HfMnRhCo in F-43m by GGA-PBEsol => magnetic moment per atom 1.21 μB per atom
InCuSTe in No. 160 by GGA-PBEsol => heat of formation -0.28 eV/atom
HfO2 in Pbcn, +1.5% uniaxial strain along [001], other dimensions held by GW (G0W0 from r²SCAN) => calculated smallest valence-to-conduction band gap at the same k-point 6.750 eV [measured: unstrained HfO2 (monoclinic, P21/c): smallest direct gap 5.61 eV (powder, 300 K, diffuse reflectance)]
SbI3Cl8 in No. 2 by rev-vdW-DF2 => cell volume per atom 31.6 Å³ per atom [measured: volume 31.29 Å³/atom (diffraction)]
CSe2 in No. 136 by mTASK (remark: doubtful) => reciprocal of the direction-averaged inverse hole effective mass 1.307 m_e
Mo4TaCo in No. 65 by r²SCAN => heat of formation 0.10 eV/atom
Sn4Rh5CoZr4 in No. 6 by r²SCAN (remark: doubtful: it includes the strain energy of another functional's geometry) => heat of formation -0.79 eV/atom
Al3Ag3Y3SrBa2 in No. 44, in the Ba2SrY3Ag3In3 lattice by HSE => DOS within ~0.4 eV of E_F 0.604 states/eV per atom
Al2SeSCl2 in No. 6, +2.4% uniaxial deformation along [010], cell otherwise fixed by r²SCAN+D4 => reciprocal of the direction-averaged inverse hole effective mass 1.574 m_e, median of the energy distribution of optical transitions 8.045 eV
AgF2H in No. 166 by SevenNet-0 (machine-learned potential) => VRH shear modulus G 3.50 GPa, Young's modulus (Voigt–Reuss–Hill average) 10.18 GPa, elastic constant C11 36.74 GPa, elastic constant C12 31.80 GPa, elastic constant C13 36.27 GPa, elastic constant C33 59.90 GPa
Y2Co4Si3P in P4mm, spins ferromagnetic by r²SCAN => DOS within ~0.2 eV of E_F 0.461 states/eV per atom, spin polarisation of the electronic states near the Fermi level 28.69 %, largest single-site spin moment (m_max) 0.659 μ_B
ordered WSe1.25Te0.75 in No. 156, biaxially strained by -1% in the (0001) plane by rev-vdW-DF2 (remark: doubtful: the gap is so narrow that the bands may be inverted) => conduction-band effective mass 0.49 m_e
C6H8N2 in No. 14, pressurized to 3 GPa by GW (G0W0 from r²SCAN) => calculated smallest valence-to-conduction band gap at the same k-point 5.046 eV
CoPdSr2Si2 in No. 115 by GGA-PBEsol => compression modulus 27 GPa
Ga2GeO5 in No. 63 by SevenNet-l3i5 (machine-learned potential) => heat of formation -1.72 eV/atom
tetragonal IrTi, ε_[001] = -2.4%, uniaxial by HSE => DOS within ~0.2 eV of E_F 0.612 states/eV per atom, mean magnitude of the group velocity on the Fermi surface 5.469 10⁵ m/s, stress along the uniaxial loading direction (positive for tension) -6.074 GPa
LuSe2 in No. 59 by r²SCAN => DOS within ~0.4 eV of E_F 0.139 states/eV per atom
PbSnFe in No. 46, ferromagnetic (100) planes stacked antiferromagnetically by HISS => magnetic moment per atom 0.00 μB per atom
36H-SiC by Tersoff (force field) => cell volume per atom 10.1 Å³ per atom [measured: volume 10.33 Å³/atom (diffraction)]
Cr2W4NbZrN4 in No. 107, ε_[001] = -2.4%, uniaxial by r²SCAN => cell volume per atom 11.6 Å³ per atom
Pt2CoAl3 in P4/mmm by GGA-PBEsol => heat of formation -0.83 eV/atom
C7H7NO3S in No. 2 by r²SCAN+rVV10 => heat of formation -0.17 eV/atom
Li2RuO3 in C2/m by PBEsol+DMFT => largest lasting magnetic moment of any d shell in the paramagnetic regime 0.830 μ_B, highest instantaneous on-site magnetic moment of the d electrons 1.731 μ_B, quasi-particle mass in units of the bare band mass 1.889
BiFeCu in No. 129 by PBEsol+SOC => DOS within ~0.2 eV of E_F 0.454 states/eV per atom, largest single-site spin moment (m_max) 2.481 μ_B, largest orbital moment magnitude on any atom 0.116 μ_B